Calculated properties

DFT (PBE) gives CoAl (cobalt monoaluminide) (space group No. 221) (keeping the RuAl lattice) a DOS within ~0.2 eV of EF of 0.577 states/eV per atom, an average electron speed at the Fermi level of 2.671 10⁵ m/s and a largest on-site spin moment of 0.043 μB. r2SCAN meta-GGA gives In2GaAlO6 (space group No. 187) a hole conductivity effective mass (directional harmonic mean) of 1.892 m0. DFT (PBEsol) predicts that AuAg3In (space group No. 160) (biaxial ε∥ = +3%, (0001) plane) has a strain along the (0001) plane normal of -2.868 %. DFT (PBE) gives ordered In0.2Ga0.8N (space group No. 82) an effective mass of electrons of 0.13 m0. PBE+D3(BJ) gives AlGaN2 (space group P3m1) a computed bandgap energy of 1.63 eV. MACE-MPA-0 (machine-learned potential) gives CoCu (space group No. 65) (at 20 GPa) a volume of 10.6 Å³/atom. DFT (PBE) predicts that KLaZr2O6 (space group No. 123) (remark: doubtful) has a ΔHf of -3.18 eV per atom. DFT-LDA gives W2MoN3 (space group No. 187) a volume of 9.9 Å³/atom. DFT (PBE) gives WMo (space group Cmme) (+1.5% biaxial strain in the (001) plane) a volume of 16.3 Å³/atom. r2SCAN meta-GGA gives TiRuO3 (space group No. 161) (biaxial ε∥ = -1%, (0001) plane) a strain along the (0001) plane normal of 1.294 %. GFN1-xTB (tight binding) gives NbW3S4Se4 (space group No. 6) a DOS within ~0.4 eV of EF of 0.310 states/eV per atom. r2SCAN meta-GGA predicts that Mo2Ru2CP3 (space group No. 156) (biaxial ε∥ = +0.75%, (0001) plane) has a volume of 13.3 Å³/atom. HSE06 hybrid DFT predicts that cubic perovskite cesium tin tribromide has a computed direct band gap of 0.593 eV. r2SCAN meta-GGA predicts that Ba3SrTa2O9 (space group No. 164) (biaxial ε∥ = -0.8%, (11-20) plane) (remark: doubtful) has a hole conductivity effective mass (directional harmonic mean) of 1.630 m0. DFT (PBEsol) predicts that SnGeC2 (space group Cm) (+1% biaxial strain in the (001) plane) has an effective mass of electrons of 0.20 m0. DFT (PBEsol) gives LiC6 (space group No. 191) (+3% equibiaxial strain in (0001), other strain components zero) (remark: without LO-TO splitting) a maximum zone-center phonon frequency (no LO-TO splitting) of 1234 cm-1. Measurements on unstrained LiC6 (P6/mmm) find a highest zone-centre phonon of 1595 cm⁻¹ (Raman).